DFT results

cubic zinc(II) oxide (space group F4̄3m, No. 216) was studied in BLYP, where its theoretical energy gap equals 0.7 eV. In experiments on it, the band gap is 3.27 eV (zinc blende). Within DFT (PBEsol), a sheet of SnSb2Te4 (+3% biaxial strain in its plane) is found to have a theoretical energy gap of 0.4 eV. Within GW (G0W0@PBE), h-BN (space group P63/mmc) (+2% uniaxial strain along [1-100], other dimensions held) is found to have a theoretical energy gap of 4.9 eV. In the lab, unstrained BN (h-BN, P63/mmc) shows a band gap of 6.1 eV. Within DFT (PBE), hexagonal CaZrRh₆Si₄ (space group P6/mmm, No. 191) is found to have a theoretical energy gap of 0.0 eV. Within AM05, La2FeTiO6 (space group P4/mmm) (at 1.5 GPa) is found to have a theoretical energy gap of 0.0 eV. cubic ZnN₂O₆ (space group Pa3̄, No. 205) (biaxial ε∥ = -3%, (110) plane) was studied in DFT (PBEsol), where its theoretical energy gap equals 3.2 eV. Within DFT (PBEsol), orthorhombic ordered Si₀.₅Ge₀.₅O₂ (space group Cmmm, No. 65) (in the SiSnO₄ lattice) is found to have a theoretical energy gap of 1.1 eV. CrSi2-type tantalum digermanide (under uniaxial strain of -0.5% in the [0001] direction) was studied in r2SCAN meta-GGA, where its theoretical energy gap equals 0.0 eV. In experiments on unstrained TaGe2 (C40, P6222), the band gap is 0 eV (a metal, no gap). Within HSE06 hybrid DFT, hexagonal ordered W₀.₅Mo₀.₅S₂ (space group P6̄m2, No. 187) (biaxial ε∥ = +2%, (0001) plane) is found to have a theoretical energy gap of 1.0 eV. Measurements on unstrained W0.5Mo0.5S2 (alloy, P63/mmc) find a band gap of 1.4 eV (photoluminescence at ambient conditions). Within DFT (PBE), CuH2AsO4 (space group Pna21) (-1.5% uniaxial strain along [010], other dimensions held) is found to have a theoretical energy gap of 0.2 eV. tetragonal ordered Sn₀.₁Si₀.₄Ge₀.₅ (space group I4̄, No. 82) (under uniaxial strain of +0.5% in the [001] direction) was studied in HSE06@PBE, where its theoretical energy gap equals 1.0 eV. Cs₂NaSbCl₆ double perovskite (space group Fm3̄m, No. 225) was studied in HSEsol, where its theoretical energy gap equals 3.8 eV. Within r2SCAN meta-GGA, tetragonal Pb₂HfNbO₆ (space group P4/mmm, No. 123) (under uniaxial strain of -3% in the [100] direction) is found to have a theoretical energy gap of 0.0 eV. Within PBE0, orthorhombic tridymite (silicon dioxide) (space group C222₁, No. 20) is found to have a theoretical energy gap of 8.0 eV. In experiments on SiO2 (amorphous, fused silica), the band gap is 9.0 eV (298 K). Ga5AlP6 (space group Cm) (+1.5% shear strain between [001] and [010]) was studied in HSE06@PBE, where its theoretical energy gap equals 2.2 eV. rhombohedral InGaO₃ (space group R32, No. 155) was studied in HSE06@PBE, where its theoretical energy gap equals 2.9 eV. Measurements on InGaO3 (β-Ga2O3 type, C2/m) find a band gap of 3.3 eV (approximate). Within PW91, stannite-type copper cadmium tin selenide is found to have a theoretical energy gap of 0.0 eV. When it is measured, the band gap is 0.98 eV. Within DFT-LDA, tetragonal Hg₃Te₂S (space group I4/mmm, No. 139) (at 3 GPa) is found to have a theoretical energy gap of 0.0 eV. Within WC, half-Heusler TaFeSb is found to have a theoretical energy gap of 0.9 eV. Experimentally, it has a band gap of 0.53 eV (room-temperature FTIR reflectance). AlBN2 (space group Cm) (+0.5% biaxial strain in the (001) plane) was studied in HSE06@PBE, where its theoretical energy gap equals 3.7 eV. Within RPBE, tetragonal Ba₂ZrPbO₆ (space group P4/mmm, No. 123) is found to have a theoretical energy gap of 0.3 eV. trigonal Pb₈SSe₄Te₃ (space group P3m1, No. 156) was studied in PBE0@PBE, where its theoretical energy gap equals 2.0 eV. Within GFN1-xTB (tight binding), GeSi7C7Sn (space group P3m1) (+1% uniaxial strain along [0001], other dimensions held) is found to have a theoretical energy gap of 0.0 eV. tetragonal silicon diselenide (space group I4̄2d, No. 122) was studied in GLLB-SC, where its theoretical energy gap equals 4.1 eV. Experimentally, SiSe2 (phase not stated) has a band gap of 2.4 eV.